DFT results

compound & space group & case & theory & remark & result & measured \\
\hline
cubic SrNbO$_{3}$ & - & -1% [001] uniaxial strain & PET-OMAD-S (machine-learned potential) & - & volume per atom 12.9 Å3/atom & unstrained SrNbO3 (Pnma): volume = 13.07 Å³/atom (diffraction) \\
rhombohedral Li$_{2}$PBiO$_{6}$ & R3 & - & r2SCAN+rVV10 & - & volume per atom 10.0 Å3/atom & - \\
hexagonal intermetallic IrCuAl$_{2}$ & P6$_{3}$mc & +2.4% [1$\bar{1}$00] uniaxial strain & optB88-vdW & - & computed energy band gap 0.00 eV & - \\
orthorhombic intermetallic AuAg$_{9}$In$_{2}$ & Cmmm & -0.8% [100] uniaxial strain & PBEsol & - & average DOS within approximately ±0.4 eV of the Fermi level 0.288 states/eV per atom; uniaxial stress (tension positive) -1.115 GPa & - \\
GeSi4 & R3m & +1.12% shear strain between [11-20] and [1-100] & PBEsol & - & mean nearest-neighbor separation 2.358 Å; minimum first-shell distance around Ge 2.377 Å; longest Ge–neighbour distance in the first coordination sphere 2.401 Å & - \\
orthorhombic TiWSi$_{4}$ (titanium tungsten silicide) & Amm2 & biaxially strained by -3.6% in the (001) plane, cell otherwise fixed & PBE & - & average DOS within approximately ±0.2 eV of the Fermi level 0.564 states/eV per atom; strain energy 46.44 meV atom⁻¹; half-trace of the in-plane stress tensor (compression negative) -15.89 GPa & - \\
trigonal GaAlN$_{2}$ (gallium aluminum nitride) & P3m1 & - & LDA & - & m$_{e}$* 0.26 m0 & - \\
Cd5SeTe4 & Imm2 & - & TPSS & doubtful: it includes the strain energy of another functional's geometry & ΔE$_{f}$ -0.44 eV/atom & - \\
ScInO3 & R3c & at 6 GPa & PBEsol & - & a-axis length 5.366 Å; c 14.20 Å; volumetric mass density 5.844 g/cm3; mean nearest-neighbor separation 2.053 Å; minimum first-shell distance around Sc 2.039 Å; longest Sc–neighbour distance in the first coordination sphere 2.169 Å & - \\
trigonal Se & P3$_{1}$21 & at 1 GPa & PBE+D3(BJ) & - & volumetric mass density 5.616 g/cm3; mean nearest-neighbor separation 2.452 Å; minimum distance from Se to any other atom 2.452 Å & Se (metallic, P3121) at ambient pressure: density = 4.79 g/cm³ (298 K) \\
monoclinic Pd$_{3}$NiGe$_{2}$Si$_{2}$ & Pm & +1.5% [100] uniaxial strain & PBE & - & a-axis length 5.681 Å; b 3.475 Å; c 6.168 Å; volumetric mass density 7.900 g/cm3; mean nearest-neighbor separation 2.431 Å; minimum first-shell distance around Ni 2.403 Å & - \\
zinc-blende InP & F-43m & - & PBEsol+D3(BJ) & without LO-TO splitting & top zone-centre optical mode 311 cm-1 & highest zone-centre phonon = 304 cm⁻¹ (at room temperature, by Raman scattering, on a single crystal) \\